- h-WO3 [No. 191]: r2SCAN unit cell dimension a 7.381 Å, cell length c 3.797 Å, mass density 6.446 g/cm^3, mean nearest-neighbour (NN) spacing 1.900 Å, shortest nearest-neighbor distance 1.898 Å; vs experiment: a = 7.298, c = 3.899 Å (diffraction); WO3 (P21/c): density = 7.16 g/cm³
- sinoite (Si2N2O), Sb atom occupying a Si lattice site, site fraction 1/12: r2SCAN unit cell dimension a 9.052 Å, lattice parameter b 5.529 Å, cell length c 4.901 Å, average distance from the dopant site to its 4 nearest neighbors 2.033 Å, relative change in volume per atom 3.209 %
- InGa3As2Sb2 [Pm]: PBEsol unit cell dimension a 6.946 Å, lattice parameter b 4.232 Å, cell length c 7.325 Å, mass density 5.532 g/cm^3, mean nearest-neighbour (NN) spacing 2.527 Å, β angle of the conventional unit cell 90.14 degrees
- Sb2Se2Te [No. 160], I atom occupying a Te lattice site, 14.3% I doping, -1% biaxial strain in the (0001) plane: PBE+D3(BJ) unit cell dimension a 4.067 Å, cell length c 29.16 Å, average distance from the dopant site to its 3 nearest neighbors 3.159 Å, relative change in volume per atom 0.907 %
- Hg2Zn3S2Te3 [No. 8], Ga atom occupying a Zn lattice site (site 1 of 3), site fraction 1/9: PBEsol unit cell dimension a 7.340 Å, lattice parameter b 4.237 Å, cell length c 17.66 Å, average distance from the dopant site to its 4 nearest neighbors 2.671 Å, relative change in volume per atom 0.943 %
- BiSbSeTe2, Sn substituting for Bi in a sheet, 1 in 4: PBEsol unit cell dimension a 4.195 Å, lattice parameter b 7.287 Å, height difference Δz between the highest and lowest atoms 7.095 Å, average distance from the dopant site to its 6 nearest neighbors 2.967 Å, relative change in area per atom -0.531 %
- Ga5P2As3 [No. 160]: PBEsol unit cell dimension a 3.940 Å, cell length c 48.21 Å
- CaGe2 [No. 164], Na atom occupying a Ca lattice site, site fraction 1/9: PBE unit cell dimension a 4.078 Å, cell length c 4.969 Å, average distance from the dopant site to its 6 nearest neighbors 3.067 Å, relative change in volume per atom 0.331 %